{"formula": "SrSbO₂Cl", "sg": "Cmcm", "case": "(100) surface plane, 11.3 Å thick layer", "xc": "HSE12", "calculated energy gap [eV]": 3.2}
{"formula": "CuInSnSe₄", "sg": "I4̄", "xc": "r2SCAN meta-GGA", "calculated energy gap [eV]": 0.7, "experiment": "CuInSnSe4 (tetragonal): band gap = 0.71 eV"}
{"formula": "ScZrRuCo", "sg": "F4̄3m", "case": "(110) surface plane, 8.9 Å thick layer", "xc": "r2SCAN meta-GGA", "calculated energy gap [eV]": 0.0}
{"formula": "Sn₂GeSi", "sg": "P2₁/m", "case": "(001) surface plane, slab thickness 14.0 Å, H-passivated", "xc": "TASK", "calculated energy gap [eV]": 0.9}
{"formula": "CuCrSnSe₄", "sg": "Imma", "xc": "GAM", "calculated energy gap [eV]": 0.0, "experiment": "CuCrSnSe4 (cubic, Fd-3m): band gap = 0.5 eV"}
{"formula": "Ba4Si3Ge9", "sg": "Cm", "xc": "HSE12s", "calculated energy gap [eV]": 0.0}
{"formula": "In₂Al₃As₅", "sg": "Cm", "xc": "DFT (PBEsol)", "calculated energy gap [eV]": 0.8}
{"formula": "Hf₄Pd", "sg": "I4/mmm", "case": "(110) surface plane, 4.5 Å thick layer", "xc": "PBEsol+DMFT", "calculated energy gap [eV]": 0.0}
{"formula": "YScGa", "case": "film with its surfaces parallel to the (100) planes, about 8 Å thick, orientation given in the ordered crystal's axes, with aluminum in place of the outermost gallium", "xc": "r2SCAN meta-GGA", "calculated energy gap [eV]": 0.0}
{"formula": "MgCdS₂", "sg": "Pna2₁", "case": "(010) surface plane, 8.1 Å thick layer", "xc": "HSE12", "calculated energy gap [eV]": 4.0}
{"formula": "Ir₂CuO₆", "sg": "P4₂/mnm", "case": "(100) surface plane, 6.7 Å thick layer", "xc": "HISS", "calculated energy gap [eV]": 0.0}
{"formula": "Bi₂Se₃", "sg": "Cm", "xc": "DD-PBE0", "calculated energy gap [eV]": 0.5, "experiment": "Bi2Se3 (rhombohedral tetradymite, R-3m): band gap = 0.22 eV (10 K, luminescence)"}
{"formula": "Zr₂Pt₃Si₄", "sg": "Cmce", "case": "(110) surface plane, 7.6 Å thick layer", "xc": "DFT-LDA", "calculated energy gap [eV]": 0.0}
{"formula": "Mo₄BSi", "sg": "P4/mcc", "case": "(101) surface plane, 7.4 Å thick layer", "xc": "DFT-LDA", "calculated energy gap [eV]": 0.0}
{"formula": "RuNiSi", "sg": "Pnma", "case": "(001) surface plane, 10.4 Å thick layer", "xc": "HSE12s", "calculated energy gap [eV]": 0.0}
{"formula": "La2ZnPtO6", "sg": "P21/c", "case": "(010) surface, 11.4 Å film", "xc": "rMS-RPBEl", "calculated energy gap [eV]": 0.8}
{"formula": "LaY₃In₂", "sg": "Pmc2₁", "case": "(110) surface plane, 4.7 Å thick layer", "xc": "HSE12", "calculated energy gap [eV]": 0.0}
{"formula": "LaNi₂GeSb", "sg": "P4/nmm", "case": "(110) surface plane, 8.6 Å thick layer", "xc": "HSE06 hybrid DFT", "calculated energy gap [eV]": 0.0}
{"formula": "Sc₂Au₂Zn₃", "case": "film with its surfaces parallel to the (100) planes, thickness t ≈ 9 Å (ordered-cell indices)", "xc": "HSE06 hybrid DFT", "calculated energy gap [eV]": 0.0}
{"formula": "SnSe₂", "sg": "R3̄m", "case": "ultrathin sheet, thickness of 3 layers", "xc": "DFT-LDA", "calculated energy gap [eV]": 0.5, "experiment": "bulk SnSe2 (P-3m1): band gap = 1.02 eV"}
{"formula": "LiCo₆Ge₆", "sg": "P6/mmm", "case": "(101̄1) surface plane, 3.7 Å thick layer", "xc": "HSE06 hybrid DFT", "calculated energy gap [eV]": 0.0}
{"formula": "FeCo6Ga5", "sg": "Cmmm", "case": "(010) surface, 12.1 Å film", "xc": "DFT-LDA", "calculated energy gap [eV]": 0.0}
{"formula": "Ba₂CuN₂", "sg": "I4/mmm", "case": "(100) surface plane, 4.0 Å thick layer", "xc": "DFT (PBEsol)", "calculated energy gap [eV]": 0.0}
{"formula": "CrB-type NbB", "sg": "Cmcm", "case": "(100) surface plane, 9.8 Å thick layer", "xc": "DFT-LDA", "calculated energy gap [eV]": 0.0, "experiment": "bulk NbB (Cmcm): band gap = 0 eV (a metal, no gap)"}
{"formula": "Mg2AgPd3Zn2", "sg": "Fmmm", "xc": "HSE06 hybrid DFT", "remark": "doubtful: it relaxed to a cell whose proportions differ from the given one's by over 8%", "calculated energy gap [eV]": 0.0}
{"formula": "Ba₂Al", "sg": "P6̄2m", "xc": "HSE06 hybrid DFT", "calculated energy gap [eV]": 0.0}
{"formula": "YScAl2N4", "sg": "R3m", "case": "(11-20) surface, 6.2 Å film", "xc": "HSE06 hybrid DFT", "calculated energy gap [eV]": 2.5}
{"formula": "β-RbCrCl₃", "sg": "C2/m", "case": "(100) surface plane, 12.0 Å thick layer", "xc": "HSE06 hybrid DFT", "remark": "not the ground state", "calculated energy gap [eV]": 3.1}
{"formula": "Hf₂ZrTiSe₈", "sg": "P2", "xc": "rev-vdW-DF2", "calculated energy gap [eV]": 0.0}
{"formula": "CaMgLa₂", "sg": "P4/mmm", "case": "(110) surface plane, 5.7 Å thick layer", "xc": "HSE03+SOC", "calculated energy gap [eV]": 0.0}
{"formula": "ZrFe₃B₂", "sg": "P6/mmm", "xc": "r2SCAN meta-GGA", "calculated energy gap [eV]": 0.0}
{"formula": "Sr₂Ag₆Sn", "case": "film with its surfaces parallel to the (101̄0) planes, about 10 Å thick, orientation given in the ordered crystal's axes, with lithium in place of the outermost silver", "xc": "HSE06 hybrid DFT", "calculated energy gap [eV]": 0.0}